Simulation summary

## Ni3V3As2 (C2)
DFT (PBE) results
volume per atom: 13.1 Å³ per atom

## δ-TaN (Fm-3m)
DFT-LDA results
volume per atom: 10.3 Å³ per atom
experiment: TaN (P6/mmm): volume 11.31 Å³/atom (diffraction)

## spinel germanium nitride, -0.75% biaxial strain in the (001) plane
PET-MAD-S 1.6 (machine-learned potential) results
volume per atom: 9.8 Å³ per atom

## ordered In0.5Ga0.5As (Cm)
MACE-MPA-0 (machine-learned potential) results
volume per atom: 26.8 Å³ per atom

## GaYSi (P-62m)
SevenNet-l3i5 (machine-learned potential) results
volume per atom: 20.1 Å³ per atom

## Al5Ta3 (Pmmm)
DFT (PBE) results
volume per atom: 16.4 Å³ per atom

## B2CS (R3m), at 1.5 GPa
DFT (PBEsol) results
volume per atom: 8.8 Å³ per atom

## MoW2GeSi5 (I4mm)
DFT (PBE) results
volume per atom: 14.0 Å³ per atom

## GaInHgSe4 (Aem2)
MACE-MPA-0 (machine-learned potential) results
volume per atom: 28.8 Å³ per atom

## ordered Ga0.5Al0.5N (Pm), +2.4% biaxial strain in the (010) plane
PET-MAD-S 1.6 (machine-learned potential) results
volume per atom: 11.3 Å³ per atom

## Al2GaPAs2 (P3m1), at 0.5 GPa
DFT (PBEsol) results
volume per atom: 21.9 Å³ per atom

## ordered Hg0.5Zn0.5Se (P3m1)
SevenNet-l3i5 (machine-learned potential) results
volume per atom: 27.1 Å³ per atom

## tetragonal pentatantalum trisilicide, +1% biaxial strain in the (110) plane
PET-MAD-S 1.6 (machine-learned potential) results
volume per atom: 16.0 Å³ per atom
experiment: unstrained Ta5Si3 (I4/mcm): volume 15.76 Å³/atom (diffraction)

## TiO2 (titanium dioxide) (P3221)
DFT (PBE) results
volume per atom: 20.2 Å³ per atom
experiment: TiO2 (P42/mnm): volume 10.38 Å³/atom (diffraction)

## AgAu2Sb (P-6m2)
SevenNet-l3i5 (machine-learned potential) results
volume per atom: 20.2 Å³ per atom

## TiZr2O6 (P-3m1)
r2SCAN meta-GGA results
volume per atom: 10.4 Å³ per atom